Bi2Ag2RbNaK2 (Pm, #6)
functional: PET-OMat-S (machine-learned potential)
bulk modulus: 15 GPa

tetragonal strontium hafnate, +3% (001) biaxial strain, out-of-plane dimension fixed
functional: r²SCAN
static permittivity: 115.6
measured: unstrained SrHfO3 (orthorhombic perovskite, Pnma): static permittivity 26.2 (300 K, parallel-plate capacitance)

strontium orthostannate (Cmce, #64)
functional: SevenNet-0 (machine-learned potential)
volume: 15.4 Å³/atom

WC-type ruthenium monoboride, (10-10) biaxial strain, ε = +1%
functional: SG4
volume: 10.0 Å³/atom

GaCu3 (Fm-3m, #225)
functional: HSE06
volume: 12.6 Å³/atom

AlNi2Y2 (Immm, #71)
functional: GGA-PBEsol
density: 5.884 g/cm³
mean distance to the nearest neighbour: 2.633 Å
lattice constant a: 4.129 Å
lattice constant b: 5.333 Å
lattice constant c: 8.260 Å
mean distance from the Y site to its 15 nearest neighbours: 3.155 Å

GaAuS2 (R-3m, #166)
functional: HSE06
computed band gap: 1.57 eV

RuNbC (P3m1, #156)
functional: BEEF-vdW
resistivity times mean free path, ρλ (in the basal plane): 9.614 10⁻¹⁶ Ω m²
resistivity times mean free path, ρλ (along c): 6.166 10⁻¹⁶ Ω m²

ordered Sn0.125Si0.875 (P-4m2, #115), lattice parameters set to GeSi7 values
functional: HSE12
computed band gap: 0.87 eV

A15 PtV3
functional: GGA-PBEsol
remark: without LO-TO splitting
top optical phonon: 294 cm-1

CsNa2Bi (Fm-3m), on the lattice of CsNa2Sb
functional: AM05
computed band gap: 0.18 eV

LaPtSn (P-6m2), -2.4% biaxial strain in the (11-20) plane
functional: HSEsol
remark: without LO-TO splitting
top optical phonon: 185 cm-1

Au2VNb (P4/mmm, #123), (110) biaxial strain, ε = -0.75%
functional: HSE03
lowest optical phonon at the zone centre (negative if imaginary): 74.69 cm⁻¹

L21 SnCo2Fe
functional: LDA
volume: 12.4 Å³/atom

Al2TiSr3O9 (P-3m1, #164), (0001) biaxial strain, ε = +1%
functional: MACE-MPA-0 (machine-learned potential)
remark: without LO-TO splitting
top optical phonon: 658 cm-1

Ga4NP3 (Amm2, #38)
functional: LDA
volume: 17.3 Å³/atom